Calculated properties

Task: estimate the PBEsol result for Sn₃Mg₃S₅Se in P3m1.
Answer: volume per atom 21 Å³ per atom

Q: What does r2SCAN+rVV10 give for WMo3S8 in Pmm2 (+3% biaxial strain in the (010) plane)?
A: The largest Mo–ligand distance in the first coordination shell is 2.439 Å and the (010) out-of-plane strain is -1.204 %.

Task: estimate the PBE0@PBE result for Cd₃Mg₃SeTe₅ in P3m1 (+2.4% (10-10) biaxial strain).
Answer: computed band-gap energy 1.9 eV

Q: What does PBE give for Mn₂SmHo₂Si₇ in Amm2?
A: The a-axis length is 4.137 Å, the unit-cell edge length b is 4.069 Å and the c lattice constant is 24.65 Å.

Q: What does PBEsol give for YTlBr4 in Cmmm (+2.25% uniaxial strain along [001], other dimensions held) (remark: without LO-TO splitting)?
A: The highest phonon wavenumber at q = 0 (without LO–TO splitting) is 191 cm^-1.

Task: estimate the PBE result for Ti₃ZrN₄ in Pm-3m (remark: doubtful: it includes the strain energy of another functional's geometry).
Answer: formation energy per atom -1.6 eV atom⁻¹

Q: What does MACE-MPA-0 (machine-learned potential) give for AlGaInN₃ in Cm?
A: The volume per atom is 13 Å³ per atom.

Task: estimate the r2SCAN result for aluminium nitride in F-43m.
Answer: Poisson's ratio (Voigt–Reuss–Hill average) 0.240, Vickers hardness (empirical model) 20.23 GPa, longitudinal wave velocity of the polycrystalline aggregate 10.94 km s⁻¹, aggregate shear-wave velocity V_S 6.402 km s⁻¹ and elastic-constant Debye temperature T_D 967.9 K
In experiments on AlN (P63mc), the Poisson's ratio is 0.25 (ceramic, hot-pressed), the Knoop hardness is 12 GPa (295 K), the longitudinal speed of sound is 10.8 km/s and the transverse speed of sound is 6360 m/s, or 6.36 km/s. In experiments on AlN (wurtzite, P63mc), the Debye temperature is 1150 K.